[r²SCAN+rVV10] kusachiite (CuBi₂O₄): largest atomic moment = 0.62 μB, magnetisation = 0.00 T, lead of parallel spins over the best other order = -12 meV per magnetic atom; vs measured: ordered moment = 0.63 μB (for Cu, very low temperature)
[r2SCAN meta-GGA] pyrochlore Mn₂Tl₂O₇ (remark: the magnetic order is undecided): largest atomic moment = 2.56 μB, magnetisation = 0.57 T, lead of parallel spins over the best other order = 5 meV per magnetic atom; vs measured: ordered moment = 2.907 μB (for Mn, neutron powder diffraction), saturation magnetisation = 0.4 T
[r2SCAN meta-GGA] Al₃Y₅ [P6₃/mcm] (remark: the magnetic order is undecided): largest atomic moment = 0.09 μB, magnetisation = 0.05 T, size of the spin polarisation at Fermi level = 26 %
[r2SCAN meta-GGA] Mn5SiB2 [I4/mcm]: largest atomic moment = 2.39 μB, magnetisation = 1.39 T, size of the spin polarisation at Fermi level = 45 %, lead of parallel spins over the best other order = 56 meV per magnetic atom; vs measured: saturation moment per atom = 0.7662 μB (polycrystal, 5 K, SQUID magnetometry)
[r2SCAN meta-GGA] MnAc₂O₅ [Pnma]: largest atomic moment = 2.41 μB, magnetisation = 0.00 T, lead of parallel spins over the best other order = -12 meV per magnetic atom
[r2SCAN meta-GGA] NiVO4 [C2/c]: largest atomic moment = 0.89 μB, magnetisation = 0.00 T, lead of parallel spins over the best other order = -2 meV per magnetic atom
[r2SCAN meta-GGA] Cu₄YBa₂O₈ [Cmmm]: largest atomic moment = 0.47 μB, magnetisation = 0.00 T, size of the spin polarisation at Fermi level = 0.00 %
[r²SCAN+rVV10] Th₃PtTe₂ [P4/mmm] (remark: the magnetic order is undecided): largest atomic moment = 0.26 μB, magnetisation = 0.00 T, size of the spin polarisation at Fermi level = 0.00 %, lead of parallel spins over the best other order = -2 meV per magnetic atom
[r2SCAN meta-GGA] CaCo3V4O12 [Im-3] (remark: the magnetic order is undecided): largest atomic moment = 2.42 μB, magnetisation = 0.42 T, size of the spin polarisation at Fermi level = 100 %, lead of parallel spins over the best other order = -8 meV per magnetic atom
[r2SCAN meta-GGA] BiGdO₃ [R3̄]: largest atomic moment = 6.85 μB, magnetisation = 0.00 T, lead of parallel spins over the best other order = -3 meV per magnetic atom
[r²SCAN+rVV10] V₃GaO₈ [Cm] (remark: the magnetic order is undecided): largest atomic moment = 0.70 μB, magnetisation = 0.17 T, lead of parallel spins over the best other order = 1 meV per magnetic atom
[r2SCAN meta-GGA] TiAl3-type Pt₃V: largest atomic moment = 1.37 μB, magnetisation = 0.00 T, size of the spin polarisation at Fermi level = 0.00 %, lead of parallel spins over the best other order = -21 meV per magnetic atom; vs measured: saturation moment per atom = 0.025 μB (4.2 K, high-field magnetization to 150 kOe); Pt3V (phase not stated): ordered moment = 1 μB (for V, 1.7 K, atomically ordered)
[r²SCAN+U] Mn₆Li₅O₁₂ [P1]: largest atomic moment = 3.30 μB, magnetisation = 0.00 T, lead of parallel spins over the best other order = -42 meV per magnetic atom
[r2SCAN meta-GGA] LiMnPO₅H [P1̄]: largest atomic moment = 3.33 μB, magnetisation = 0.00 T, lead of parallel spins over the best other order = -5 meV per magnetic atom
[r2SCAN meta-GGA] RuEuB₄ [Pbam]: largest atomic moment = 6.38 μB, magnetisation = 1.16 T, size of the spin polarisation at Fermi level = 62 %, lead of parallel spins over the best other order = 13 meV per magnetic atom
[r2SCAN meta-GGA] Co₂FeMn [P4/mmm]: largest atomic moment = 3.12 μB, magnetisation = 2.30 T, size of the spin polarisation at Fermi level = 51 %, lead of parallel spins over the best other order = 191 meV per magnetic atom
[r2SCAN meta-GGA] Ba4Ag3Mn2O4Se4 [Ibam] (remark: the magnetic order is undecided): largest atomic moment = 3.80 μB, magnetisation = 0.00 T, size of the spin polarisation at Fermi level = 0.00 %, lead of parallel spins over the best other order = -2 meV per magnetic atom
[revTPSS] Fe₄Mn [Fmmm]: largest atomic moment = 2.26 μB, magnetisation = 2.02 T, size of the spin polarisation at Fermi level = 48 %, lead of parallel spins over the best other order = 7 meV per magnetic atom
[r²SCAN+rVV10] Sc₅Te₃ [P6₃/mcm] (remark: the magnetic order is undecided): largest atomic moment = 0.20 μB, magnetisation = 0.00 T, size of the spin polarisation at Fermi level = 0.00 %, lead of parallel spins over the best other order = -5 meV per magnetic atom
[r²SCAN+U] Al₂CuO₄ [I4₁/amd]: largest atomic moment = 0.75 μB, magnetisation = 0.00 T, lead of parallel spins over the best other order = -4 meV per magnetic atom
[r2SCAN meta-GGA] AgPtBa₆ [C2] (remark: the magnetic order is undecided): largest atomic moment = 0.01 μB, magnetisation = 0.02 T, size of the spin polarisation at Fermi level = 25 %
[r²SCAN+rVV10] hexagonal SnFe₃: largest atomic moment = 2.76 μB, magnetisation = 1.65 T, size of the spin polarisation at Fermi level = 33 %, lead of parallel spins over the best other order = 49 meV per magnetic atom; vs measured: ordered moment = 2.2 μB (for Fe, saturation magnetisation), saturation magnetisation = 1.48 T (300 K)
[r2SCAN meta-GGA] CoV [Fd3̄m]: largest atomic moment = 1.56 μB, magnetisation = 0.86 T, size of the spin polarisation at Fermi level = 3 %, lead of parallel spins over the best other order = 10 meV per magnetic atom
[r2SCAN meta-GGA] RuGdSr₂O₆ [P2₁/c]: largest atomic moment = 6.82 μB, magnetisation = 0.00 T, lead of parallel spins over the best other order = -34 meV per magnetic atom